Calculated properties

MACE-MPA-0 (machine-learned potential) gives Ag2Si in R-3m an elastic constant C44 of 11.33 GPa, a Poisson's ratio (Hill average) of 0.403, a longitudinal speed of sound in a polycrystal of 3.705 km/s, a transverse speed of sound in a polycrystal of 1.494 km/s and an elastic Debye temperature of 193.2 K. Experiment gives Ga2O3 (β, C2/m) a thermal conductivity of 21 W/(m K) and a thermal conductivity of 0.2 W/(cm K). GGA-PBEsol predicts that gallium oxide in P6₃/mmc has a lowest optical phonon at the zone centre (negative if imaginary) of 91.72 cm⁻¹, a mean lattice thermal conductivity at 300 K of 6.606 W/(m K), a lattice thermal conductivity across the c axis at 300 K of 6.488 W/(m K), a lattice thermal conductivity along the c axis at 300 K of 6.844 W/(m K) and a mean lattice thermal conductivity at 300 K with a single isotope of each element of 6.637 W/(m K). Measurements on BI3 (P63/m) at ambient pressure find a volume of 38.48 Å³/atom (diffraction). rVV10 gives BI3 in P63/m (at 2 GPa) a volume of 33 Å³ per atom. rev-vdW-DF2 predicts that Ti2V in P-3m1 has a density of states within about 0.2 eV of the Fermi level of 1.856 states/eV per atom and a mean Fermi velocity of 2.250 10⁵ m/s. AM05 predicts that CsRb₄AgO₂Te in P4/mmm (remark: doubtful: it includes the strain energy of another functional's geometry) has an energy of formation of -0.9 eV per atom. GGA-PBEsol predicts that Mg3BN3 in P4/mmm (+1.2% uniaxial strain along [001]) has a computed band gap of 0.3 eV. HSE gives InZnRhO₄ in Imma a highest zone-centre vibration of the computed cell of 636.5 cm⁻¹. PET-OMat-S (machine-learned potential) predicts that NaRbZnS₂ in P3m1 has a lowest optical phonon at the zone centre (negative if imaginary) of 56.13 cm⁻¹. r²SCAN+SOC gives CrRh in P4/mmm a density of states within about 0.2 eV of the Fermi level of 0.809 states/eV per atom. r²SCAN+rVV10 predicts that NaCuHgSnSe₄ in I4̄ ((110)-plane biaxial strain: +2.4%, cell clamped out of plane) (remark: doubtful: the gap is so narrow that the bands may be crossed or inverted) has a computed band gap of 0.1 eV. AM05 predicts that MgHg₄Se₃Te₂ in R3m has an energy of formation of -0.4 eV per atom. LDA predicts that ZnCdS2 in P-4m2 has a volume of 21 Å³ per atom. HSE gives rhombohedral bismuth in R3̄m (uniaxial strain ε = +1.5% along [11̄00]) a density of states within about 0.2 eV of the Fermi level of 0.046 states/eV per atom, an energy relative to the unstrained cell of 1.313 meV/atom and a uniaxial stress, positive in tension of 0.762 GPa. PET-MAD-S 1.6+D3(BJ) (machine-learned potential) predicts that HgAt₂ in P4₂/nmc has a shear modulus (Hill average) of 3.49 GPa, a Young's modulus (Hill average) of 9.79 GPa, an elastic constant C11 of 23.18 GPa, an elastic constant C12 of 11.40 GPa, an elastic constant C13 of 15.32 GPa and an elastic constant C33 of 19.93 GPa. GGA-PBEsol predicts that BeMg₂ZnSeTe₃ in Amm2 has an energy of formation of -0.6 eV per atom. AM05 predicts that LaAuZnP₂ in P3m1 has a volume of 20 Å³ per atom.